Calculated properties

Compound, Symmetry, Case, Functional, Remark, Theoretical minimum direct band gap [eV], experimental value
carbon dioxide, P3₂21, at 2.5 GPa, GW (G₀W₀@PBEsol), -, 9.363, -
Li3SrGaTe4, P-43m, -, PBE, -, 0.703, -
Pb₂HfTiO₆, R3m, -, GW (G₀W₀@PBE), -, 3.889, -
ordered AlAs₀.₅Sb₀.₅, R3m, +2% biaxial strain in the (11-20) plane, HSE06@PBE, -, 0.693, -
ZrO2, I41/amd, on the lattice of TiO2, PBE0, -, 6.584, "unstrained ZrO2 (monoclinic, P21/c): smallest direct gap 5.3 eV (electron energy loss spectroscopy)"
Sr₂ZrHfO₆, Amm2, at 2 GPa, HSE06@PBE, -, 5.741, -
inverse spinel magnesium orthostannate, Imma, +4.5% shear strain between [010] and [001], PBE, -, 2.525, -
La3Ge2N3O4, Immm, -, optB88-vdW, -, 0.686, -
TiSn3S4Se4, C2/m, +2.4% uniaxial strain along [001], WC, doubtful: the gap is so narrow that the bands may be crossed or inverted, 0.187, -
ordered W₀.₅Mo₀.₅Se₂, -, "two-dimensional crystal, +1% biaxial strain in its plane", r2SCAN, -, 1.462, -
GaYBN₃, Cmcm, -, rev-vdW-DF2, -, 0.614, -
PdPtSe₂S₂, -, two-dimensional crystal, PBE, -, 1.365, -
Pb₂TiSnO₆, P4/mmm, -, PBE0, -, 3.798, -
Sc2AlGa3N6, Cm, at 6 GPa, r2SCAN, -, 2.346, -
K2Si2O5, I41/a, -, HSEsol, -, 6.101, -
zinc-blende boron phosphide, -, -, r2SCAN, -, 3.646, "BP (F-43m): smallest direct gap 4.25 eV (film, photo- and electroreflectance)"
GaAlNP, Pmc2₁, -1.5% biaxial strain in the (001) plane, HSE06@PBE, -, 1.110, -
Pb2ZrSnO6, R3m, at 7.5 GPa, HSE06@PBE, -, 4.033, -
tetragonal BaTiO3, P4mm, at 2.5 GPa, MS2, -, 2.637, "BaTiO3 (tetragonal, P4mm) at ambient pressure: smallest direct gap 3.05 eV (single crystal, 298 K, from k^2 extrapolation, optical absorption edge)"
half-Heusler ScPtSb, F-43m, -, PBEsol, -, 0.939, -
tungsten trioxide, Pm3̄m, -2% uniaxial strain along [110], GW (G₀W₀@PBE), -, 2.110, "unstrained WO3 (P21/c): smallest direct gap 3.5 eV (direct optical gap, photoelectrochemical)"
Ga₃PAs₂, Imm2, -, r²SCAN0, -, 2.754, -
2H-aluminum nitride, -, +1.5% uniaxial strain along [11-20], PBEsol, -, 4.003, unstrained AlN (P63mc): band gap 6.19 eV (7 K)
vacancy-ordered double perovskite Rb2SeBr6, Fm-3m, -, r2SCAN, -, 2.285, -